Computed values

tetragonal CoPd₃ (space group P4/mmm, #123), under biaxial strain of +2% in the (001) plane by DFT (PBEsol) -> wavenumber of the lowest-lying optical phonon at the Brillouin zone centre (negative if imaginary) 117.7 cm⁻¹
orthorhombic TiMo₆Ga (space group Amm2, #38) by DFT (PBEsol) (remark: without LO-TO splitting) -> ω_max(Γ) 292 cm⁻¹
cubic Ni₃In (space group Pm3̄m, #221), -2.4% [001] uniaxial strain by HSE06 hybrid DFT -> calculated electronic band gap 0.00 eV; vs experimental value: unstrained Ni3In (P63/mmc): band gap 0 eV (a metal, no gap)
Ga4Se3S (space group P63mc), +1.2% biaxial strain in the (0001) plane by HSE06+D3(BJ) -> volume per atom 23.3 Å^3/atom
tetragonal RhPtAl₂ (space group P4/mmm, #123) by HSE06 hybrid DFT -> shear sound speed (polycrystalline) 3.082 km/s, elastic-constant Debye temperature T_D 427.9 K
cubic MgZrNi₂ (space group Fm3̄m, #225) by PET-MAD-S 1.6 (machine-learned potential) -> volume per atom 14.9 Å^3/atom
trigonal ordered InP₀.₇₅As₀.₂₅ (space group P3m1, #156) by DFT (PBEsol) (remark: doubtful: the gap is so narrow that the bands may be inverted) -> hole conductivity effective mass (directional harmonic mean) 0.081 m0
orthorhombic RuB (space group Immm, #71) by PET-OMAD-S (machine-learned potential) -> volume per atom 10.1 Å^3/atom
3R delafossite YCuO₂, under +3% shear between [112̄0] and [11̄00] by r2SCAN meta-GGA -> total energy per atom referenced to zero strain 2.660 meV atom⁻¹, σ_shear 1.849 GPa
triclinic Ge₄S₇O (space group P1, #1) by DFT (PBEsol) -> wavenumber of the lowest-lying optical phonon at the Brillouin zone centre (negative if imaginary) 46.51 cm⁻¹
hexagonal Cs₂AgAuTe₂ (space group P6̄m2, #187) by MACE-MPA-0 (machine-learned potential) -> incompressibility 23 GPa
tetragonal NbRhZn (space group I4mm, #107) by DFT (PBEsol) -> ρλ figure of merit for basal-plane transport 14.44 10⁻¹⁶ Ω m², (ρλ)_c 13.85 10⁻¹⁶ Ω m²